{"compound": "CuLaOTe", "space_group": "#129", "method": "DFT (r2SCAN)", "length of lattice vector a [Å]": 4.178, "lattice parameter c [Å]": 9.375, "measured": "a = 4.181, c = 9.342 Å (Rietveld refinement of powder diffraction)"}
{"compound": "InZnPd4Sc2", "space_group": "#166", "system": "Hf_Sc center, 1-in-8 replacement", "method": "DFT (r2SCAN)", "length of lattice vector a [Å]": 4.542, "lattice parameter c [Å]": 22.34, "mean dopant-site bond length (CN = 14) [Å]": 2.964, "relative variation of the volume per atom [%]": 0.193}
{"compound": "MoN", "space_group": "P63/mmc", "system": "Na substituting for Mo (site 1 of 2), 25% Na", "method": "DFT (r2SCAN)", "length of lattice vector a [Å]": 2.872, "lattice parameter c [Å]": 11.66, "mean dopant-site bond length (CN = 6) [Å]": 2.430, "relative variation of the volume per atom [%]": 4.310}
{"compound": "Pd6HfSc", "space_group": "#123", "method": "DFT (r2SCAN)", "length of lattice vector a [Å]": 3.978, "lattice parameter c [Å]": 7.961, "mass density [g/cm^3]": 11.36, "average nearest-neighbor distance ⟨d_NN⟩ [Å]": 2.801, "mean separation ⟨d⟩ between scandium and its 12 closest neighbors [Å]": 2.825}